Simulation summary

At the PBE+D3(BJ) level, Ca4BiI5 [I4/mmm] shows a formation energy per atom of -1.59 eV/atom.
At the PET-OMAD-S (machine-learned potential) level, ZrNbB4 [P6/mmm] shows a formation energy per atom of -0.95 eV/atom.
At the GGA-PBEsol level, AgCu2I3 [I-4m2] shows a formation energy per atom of -0.30 eV/atom.
At the TPSS level, hexagonal Cu4InBi [P-6m2] (remark: doubtful: it includes the strain energy of another functional's geometry) shows a formation energy per atom of 0.25 eV/atom.
As measured, MnTe (P63/mmc) has a formation enthalpy of -108.7 kJ/mol (powder, 298 K, EMF with liquid electrolyte). According to PET-OMat-S (machine-learned potential), orthorhombic MnTe [Cmcm] (remark: doubtful: it relaxed to a cell whose proportions differ from the given one's by over 8%) has a formation energy per atom of -0.12 eV/atom.
According to AM05, tetragonal Ba2ZrSnO6 [P4/mmm] has a formation energy per atom of -2.85 eV/atom.
At the GGA-PBEsol level, orthorhombic Sn2PbSi5 [Cmm2] shows a formation energy per atom of 0.23 eV/atom.
At the r2SCAN meta-GGA level, trigonal Al8P2As3Sb3 [P3m1] (remark: doubtful: it includes the strain energy of another functional's geometry) shows a formation energy per atom of -0.46 eV/atom.
At the GGA-PBEsol level, trigonal YAlInN3 [P3m1] shows a formation energy per atom of -0.84 eV/atom.
According to GGA-PBEsol, orthorhombic TaTi2PtSi4 [Pmmm] has a formation energy per atom of -0.49 eV/atom.
At the PBE+D3(BJ) level, W3HfS8 [P-6m2] shows a formation energy per atom of -1.03 eV/atom.
At the DFT-LDA level, MgSnSb2 [R3m] shows a formation energy per atom of -0.06 eV/atom.
At the DFT-LDA level, trigonal GaBNP [P3m1] (remark: doubtful: it includes the strain energy of another functional's geometry) shows a formation energy per atom of -0.46 eV/atom.
According to GGA-PBE, orthorhombic GeSc2SeTe3 [Imm2] has a formation energy per atom of -0.89 eV/atom.
At the MACE-MPA-0 (machine-learned potential) level, hexagonal CoGe [P6_3/mmc] shows a formation energy per atom of 0.21 eV/atom.
At the r2SCAN meta-GGA level, orthorhombic Ag3Zn3Ga2 [Pmm2] shows a formation energy per atom of 0.02 eV/atom.
At the DFT-LDA level, Al3P2As [Imm2] shows a formation energy per atom of -0.56 eV/atom.
In the lab, CdF2 (Fm-3m) shows a formation enthalpy of -700.4 kJ/mol (298 K, fluorine bomb calorimetry). At the SevenNet-l3i5+D3(BJ) (machine-learned potential) level, CdF2 [P-3m1] shows a formation energy per atom of -2.19 eV/atom.
At the revPBE+D3(BJ) level, Bi4S3Te3 [R3m] (remark: doubtful: it includes the strain energy of another functional's geometry) shows a formation energy per atom of -0.40 eV/atom.
Experimentally, TiS (P63/mmc) has a formation enthalpy of -271.96 kJ/mol (NiAs type, 298 K). At the r2SCAN meta-GGA level, NiAs-type TiS (remark: doubtful: it includes the strain energy of another functional's geometry) shows a formation energy per atom of -1.57 eV/atom.
At the GGA-PBE level, rhombohedral LaBiGa2O6 [R3] shows a formation energy per atom of -2.07 eV/atom.
According to PBE+D3(BJ), monoclinic VBrCl [Cm] has a formation energy per atom of -1.12 eV/atom.
At the GGA-PBEsol level, monoclinic ZrGeSiO6 [P2] shows a formation energy per atom of -2.56 eV/atom.
At the PBE+U level, orthorhombic Gd2Rh3Si5 [Ibam] shows a formation energy per atom of -0.95 eV/atom.